Computed values

- Ga$_{4}$AlAs$_{2}$P$_{3}$ (#44): GGA-PBEsol frequency of the lowest Γ-point optical mode (negative values denote imaginary frequencies) 66.36 cm-1, orientation-averaged phonon thermal conductivity at 300 K 30.78 W m⁻¹ K⁻¹, isotopically pure lattice thermal conductivity κ$_{pure}$ at 300 K, averaged over x, y and z 31.58 W m⁻¹ K⁻¹
- LaW$_{2}$Si$_{2}$C (#123): GGA-PBEsol bulk resistivity × MFP, basal plane 14.49 10⁻¹⁶ Ω m², c-axis resistivity scaling figure of merit (ρ$_{0λ}$) 17.74 10⁻¹⁶ Ω m², Poisson's ratio (Voigt–Reuss–Hill average) 0.239, v$_{L}$ (polycrystal) 5.972 km s⁻¹, transverse acoustic velocity v$_{T}$ in polycrystalline form 3.496 km s⁻¹, elastic-constant Debye temperature T$_{D}$ 457.6 K
- Ti$_{2}$Se (#194): HSE DOS near E$_{F}$ (about ±0.2 eV) 0.432 states/eV per atom
- TaAlF$_{6}$ (#225): WC computed smallest direct gap 2.372 eV
- AuKCl2 (P63/mmc): MS0 electron effective mass m* 0.75 m_e
- MgHgZnSe$_{3}$ (#8): WC computed energy band gap 0.63 eV
- ordered Mg$_{0.25}$Cd$_{0.75}$O (#215): GGA-PBEsol E$_{f}$ -1.41 eV atom⁻¹
- Mg2HfO4 (Imma): PET-OMAD-S (machine-learned potential) orientation-averaged phonon thermal conductivity at 300 K 14.04 W m⁻¹ K⁻¹, isotopically pure lattice thermal conductivity κ$_{pure}$ at 300 K, averaged over x, y and z 14.26 W m⁻¹ K⁻¹
- Hf$_{2}$TiRu$_{3}$Fe$_{3}$Sn$_{3}$ (#44): HSE computed energy band gap 1.20 eV
- VRuAs (F-43m): HSE computed smallest direct gap 1.933 eV
- Sr$_{3}$SeTe$_{2}$ (#164): MACE-MPA-0 (machine-learned potential) V/N 35.6 Å³/atom
- TaMo$_{8}$ (#139): EAM (force field) V/N 15.8 Å³/atom
- MgSn$_{2}$ (#189): rev-vdW-DF2 (remark: doubtful: it includes the strain energy of another functional's geometry) E$_{f}$ 0.07 eV atom⁻¹
- HfSn3Zr4N2 (Fmmm): MACE-MPA-0 (machine-learned potential) V/N 20.0 Å³/atom
- HfNi$_{6}$Ge (#187): rev-vdW-DF2 V/N 12.0 Å³/atom
- CoNi$_{3}$Mn$_{2}$ (#156): GGA-PBEsol elastic modulus C$_{13}$ 127.9 GPa, elastic modulus C$_{33}$ 485.7 GPa, elastic modulus C$_{44}$ 107.5 GPa, largest local magnetic moment (spin contribution) 1.654 μB, Poisson's ratio (Voigt–Reuss–Hill average) 0.286, v$_{L}$ (polycrystal) 6.773 km s⁻¹
- V5RuSi2 (P-4m2): DFT-LDA (remark: doubtful: it includes the strain energy of another functional's geometry) E$_{f}$ -0.63 eV atom⁻¹
- Ge$_{2}$Sn$_{4}$Se$_{5}$Te (#156), -1.5% biaxial strain in the (11-20) plane, other dimensions held: r²SCAN frequency of the lowest Γ-point optical mode (negative values denote imaginary frequencies) 26.34 cm-1
- Nb$_{2}$AlC (#166), +3% biaxial strain in the (0001) plane: r²SCAN+D3(BJ) computed energy band gap 0.00 eV; vs observed: unstrained Nb2AlC (P63/mmc): band gap = 0 eV (a metal, no gap)
- Mg$_{2}$ZnO$_{3}$ (#71), -0.8% uniaxial strain along [001]: r²SCAN V/N 9.4 Å³/atom
- LuYO$_{3}$ (#10): r²SCAN+D3(BJ) (remark: doubtful: it includes the strain energy of another functional's geometry) E$_{f}$ -3.86 eV atom⁻¹
- InGa$_{3}$P$_{2}$As$_{2}$ (#6), on the lattice of InGa3P2Sb2: HSE03 computed energy band gap 0.27 eV
- Sc$_{3}$In$_{4}$Si$_{2}$ (#189): GGA-PBEsol V/N 20.5 Å³/atom
- ordered CaSe$_{0.8}$Te$_{0.2}$ (#71): HSE computed smallest direct gap 2.789 eV, hole eff. mass (directional harmonic avg.) 0.426 m_e, Voigt–Reuss–Hill shear modulus 32.35 GPa, Young's modulus (Voigt–Reuss–Hill average) 79.18 GPa, Poisson's ratio (Voigt–Reuss–Hill average) 0.224, v$_{L}$ (polycrystal) 4.832 km s⁻¹
- wurtzite ZnTe (#186), +3.6% shear strain between [11-20] and [0001]: r²SCAN average nearest-neighbor distance 2.638 Å, shortest bond length from Zn to its first coordination sphere 2.638 Å, largest Zn–ligand distance in the first coordination shell 2.656 Å
- KAsF$_{4}$ (#5), +1.5% biaxial strain in the (001) plane: GGA-PBEsol ε(0) 7.3
- RbTlSe (#160), on the lattice of RbTlS: GGA-PBEsol computed smallest direct gap 1.497 eV
- TiSi3C4 (P3m1), +1.6% uniaxial strain along [1-100]: M08-HX computed energy band gap 3.75 eV
- CaAg2 (Imma), -3% biaxial strain in the (010) plane: GGA-PBEsol frequency of the lowest Γ-point optical mode (negative values denote imaginary frequencies) 46.60 cm-1
- Sc$_{3}$BiSeTe$_{5}$ (#8), +2% biaxial strain in the (100) plane, other dimensions held: M05-2X computed energy band gap 3.58 eV
- Ca$_{2}$AlTaO$_{6}$ (#225): DD-RSH-CAM computed energy band gap 6.40 eV
- FeCuN (#129), at 12 GPa: GGA-PBEsol (remark: without LO-TO splitting) highest-frequency Γ mode without LO–TO splitting 478 cm-1